## Ti(AsO4)F (C2/c), (111) surface, ending in O over F and AsO, from the bulk band edges
HSE results
ionization potential: 10.69 eV

## ordered ScIn0.75Al0.25 (P4/mmm), (104) slab, terminated by Sc4In3Al over Sc4In3Al
r²SCAN results
local moment on the scandium atoms nearest the surface: 0.40 Bohr magnetons

## In(SeO3)(OH) (P-1), Mg-on-In substitution (Mg_In), 2i site at (0.31, 0.69, 0.49)
r2SCAN with HSE06 band edges results
remark: further charges may be stable
no-phonon line energy for electron trapping by the defect in charge state 0: 3.47 eV
lattice reorganization energy λ (e⁻ capture, initial q = 0): 1.26 eV
average phonon energy ⟨ħω⟩ for electron trapping at a defect of charge 0: 94 meV
configuration-coordinate crossing-point barrier for electron capture by the 0 charge state: 0.96 eV
luminescence band maximum for radiative capture of an electron by the defect with charge 0: 2.20 eV
emission bandwidth at room temperature for electron capture by a center of charge 0: 0.83 eV

## orthorhombic beryllium silicon nitride (Pna2_1), Be vacancy diffusion, ion charge: 2, path: the easiest that leads in all three directions
r2SCAN on a learned potential's paths results
migration barrier Em for 3D percolation: 2.05 eV

## InGaBr4 (P2/c), (010) surface, ending in In over 2 Br and 4 Br
r2SCAN+rVV10 results
mean in-plane tensile surface stress: 0.1 N/m

## SiSe2 (silicon diselenide) (P2_1/c), As-on-Se substitution (As_Se), reduced coordinates (0.42, 0.17, 0.4), position 4e
r2SCAN+rVV10 with HSE06 band edges results
number of unpaired electrons per defect of charge +1: 0.00
number of unpaired electrons per defect of charge 0: 1
number of unpaired electrons per defect of charge -1: 0.00

## sphalerite zinc selenide, (100) slab, terminated by a half-occupied layer of Zn over Se
r²SCAN results
mean in-plane tensile surface stress: -0.2 N/m

## EuSn3 (Pm-3m), (110) surface, ending in half a plane of Sn over EuSn
r²SCAN results
local moment on the europium atoms nearest the surface: 6.87 Bohr magnetons

## Cu2InBSe4 (I-4), Se on the B site (Se_B)
r2SCAN with HSE06 band edges results
number of unpaired electrons per defect of charge +1: 0.00
number of unpaired electrons per defect of charge 0: 1
number of unpaired electrons per defect of charge -1: 0.00
number of unpaired electrons per defect of charge -2: 1
number of unpaired electrons per defect of charge -3: 0.00

## rock salt gallium telluride
r²SCAN results
mean atomic volume: 25.1 A^3/atom
experiment: GaTe (C2/m): volume 29.94 Å³/atom (diffraction)

## Y2IrAgC (P4/mmm), (001) slab, terminated by a half-occupied layer of IrAg over Y2C
r²SCAN results
outward shift δz of outer Ir atoms with respect to mid-slab: -0.26 Å
outward shift δz of outer Ag atoms with respect to mid-slab: -0.07 Å

## Ag2MgSiS4 (I-4), vacancy on the Si sublattice (V_Si), in the growth limit that most favours this defect
r2SCAN with HSE06 band edges results
remark: further charges may be stable
midgap formation energy: 2.37 eV

## CaPt3O6 (Cmmm), vacancy on the O sublattice (V_O), 8p site (0.21, 0.37, 0)
r2SCAN with HSE06 band edges results
remark: further charges may be stable
number of unpaired electrons per defect of charge 0: 0.00
number of unpaired electrons per defect of charge -1: 1

## Sr3AlAs3 (Cmce), Nd-on-Sr substitution (Nd_Sr), at (x, y, z) = (0.18, 0.19, 0.87), Wyckoff 16g
r2SCAN+rVV10 with HSE06 band edges results
remark: further charges may be stable
number of unpaired non-4f electrons (q = +1): 0.00
number of unpaired non-4f electrons (q = 0): 1

## ZrW2O8 (zirconium tungstate) (P2_13), neutral vacancy on the W sublattice (V_W), 4a site (0.59, 0.59, 0.59), W-rich conditions
r²SCAN results
formation energy: 12.89 eV

## Ag2SbF8 (C2/m)
r2SCAN+rVV10 results
minimum Sb–F interatomic distance: 1.89 Å
minimum Ag–F interatomic distance: 2.22 Å